First-principles data

ordered Cd$_{0.375}$Zn$_{0.625}$Se$_{0.5}$Te$_{0.5}$ (#8) / r2SCAN meta-GGA / lattice constant a 7.404 Å / lattice constant b 4.275 Å / lattice constant c 28.33 Å
orthorhombic YPdAl (001) surface, 11.5 Å thick / r2SCAN meta-GGA / work function 3.24 eV
Zr$_{3}$C$_{2}$ (11$\bar{2}$0) surface (#166), 6.6 Å thick / DFT-LDA / calculated band gap 0.00 eV
AgTeCl6 (Fm-3m) / HSE06 hybrid DFT / calculated band gap 0.00 eV
Ti$_{6}$AlAs$_{2}$ (#157), neutral Ti vacancy defect (11-fold site), 27-atom supercell / HSE06 hybrid DFT (remark: doubtful: a label or description may not fit the structure that was computed) / density of states within about 0.4 eV of the Fermi level 0.513 states/eV per atom
KLiZnTe2 (C2/m), (100) surface, 6.0 Å film / SevenNet-l3i5+D3(BJ) (machine-learned potential) / surface energy 0.38 J/m²
TaNb$_{2}$Si$_{4}$Ge$_{2}$ (#1) / OFR2 / density of states within about 0.4 eV of the Fermi level 0.310 states/eV per atom / energy of mixing from TaNb2Ge6 and TaNb2Si6 in the C222 structure 18.22 meV/atom
ordered In$_{0.6}$Ga$_{0.4}$As$_{0.4}$Sb$_{0.6}$ (11$\bar{2}$0) surface (#160), 4.4 Å thick / HSE06 hybrid DFT / electron affinity 3.51 eV
V$_{2}$Ni$_{13}$ (#2), neutral Ni vacancy defect (site 4 of 7), 30-atom supercell / DFT (PBEsol) / mean outward shift of the defect site's first shell of neighbours -0.038 Å / largest shift of a host atom 0.061 Å
WAl$_{2}$ (#69) / DFT-LDA / density of states within about 0.4 eV of the Fermi level 0.826 states/eV per atom
InAl$_{3}$N$_{3}$P (#6), neutral P vacancy defect, 32-site supercell, all Δμ = 0 relative to the elemental phases / rMS-RPBEl (remark: doubtful: it includes the strain energy of another functional's geometry) / defect formation energy 2.49 eV
AgAl3 (Pmmn), (010) surface, 4.0 Å film / mTASK (remark: doubtful) / density of states within about 0.2 eV of the Fermi level 0.451 states/eV per atom
Ni$_{9}$InSb$_{2}$ (#123), Sn-for-In substitution, 1 out of 4 / MS-PBEl (remark: doubtful: it includes the strain energy of another functional's geometry) / substitution energy -0.47 eV
Rh$_{6}$BSn$_{4}$ (#194), neutral Rh vacancy defect, 44-site supercell, all Δμ = 0 relative to the elemental phases / DFT (PBEsol) / defect formation energy 1.42 eV
Rh$_{2}$Sb (100) surface (#62), 8.5 Å thick / rev-vdW-DF2 (remark: doubtful: it includes the strain energy of another functional's geometry) / surface energy 1.17 J/m²
ordered Hg$_{0.6}$Zn$_{0.4}$Se$_{0.2}$Te$_{0.8}$ (010) surface (#44), 4.4 Å thick / DFT-LDA / electron affinity 3.96 eV
RbAg$_{2}$Cl$_{3}$ (#71) / r2SCAN meta-GGA / hole mass (harmonic mean over directions) 1.089 m_e
H2FePO5 (C2/c), N substituting for O (next to 2 H), 10% N / evGW@r2SCAN (remark: not the ground state) / calculated gap between filled and empty levels 2.048 eV
NiAgCu$_{6}$ (#6), neutral Cu vacancy defect (next to 4 Ag, 6 Cu and 2 Ni), 32-atom supercell / r2SCAN meta-GGA / mean outward shift of the defect site's first shell of neighbours -0.012 Å / largest shift of a host atom 0.144 Å
BaNiGa$_{2}$ (#63), Fe-for-Ni substitution, 1 out of 8 / BEEF-vdW / density of states within about 0.4 eV of the Fermi level 0.629 states/eV per atom / spin polarisation near the Fermi level -6.01 % / largest spin moment on one atom 2.144 μB
Nb5TiC6 (C2/m) / HISS / density of states within about 0.4 eV of the Fermi level 0.245 states/eV per atom
Ca$_{4}$H$_{6}$BrCl (#12) / r2SCAN meta-GGA / energy of formation -1.15 eV per atom
ordered Zr$_{0.75}$Ti$_{0.25}$Se$_{0.25}$Te$_{1.75}$ (#156), P-for-Te substitution (site 6 of 7), 1 out of 21 / MACE-MPA-0 (machine-learned potential) (remark: doubtful: it includes the strain energy of another functional's geometry) / substitution energy 0.68 eV
SrNi2As2O8 (R-3), neutral O vacancy (4-fold site), 52-atom cell / r2SCAN+rVV10 / net spin moment of the cell 16 μB / largest spin moment on one atom 1.691 μB
La$_{3}$Pt$_{3}$P$_{2}$ (010) surface (#63), 11.0 Å thick / r2SCAN meta-GGA / surface energy 0.99 J/m²
CaRh$_{3}$Sn$_{2}$ (#183), La-for-Ca substitution, 1 out of 6 / PET-OMat-S (machine-learned potential) / substitution energy -1.07 eV
Ti$_{6}$RhNi$_{5}$ (100) surface (#12), 12.7 Å thick / DFT (PBEsol) / work function 4.02 eV
Mo2Se3Te (P-6m2), Cl substituting for Te, 1 in 6 / MACE-MPA-0+D3(BJ) (machine-learned potential) / substitution energy -0.63 eV
Al$_{3}$As$_{2}$Sb (#31), Zn-for-Al substitution (next to 4 As), Zn doping level: 4.17% / r2SCAN meta-GGA / lattice constant a 4.111 Å / lattice constant b 12.43 Å / lattice constant c 5.839 Å / mean distance from the doped site to its 4 nearest neighbours 2.483 Å / change in volume per atom -0.238 %
dimanganese boride (Mn$_{2}$B) (#70), (010) surface, 3.5 Å thick / HSE06 hybrid DFT / net moment 2.22 μB per atom
rhombohedral La$_{2}$MnNiO$_{6}$ (#148), Mg-for-Ni substitution, 1 out of 4 / DFT (PBEsol) / calculated widest gap near the Fermi level 0.448 eV / calculated gap between filled and empty levels 0.448 eV [measured: undoped La2MnNiO6 (P21/c): band gap 1.4 eV]
manganese(IV) oxide (MnO$_{2}$), (001) film, around 10 Å in thickness / r2SCAN meta-GGA (remark: not the ground state) / electron affinity 6.95 eV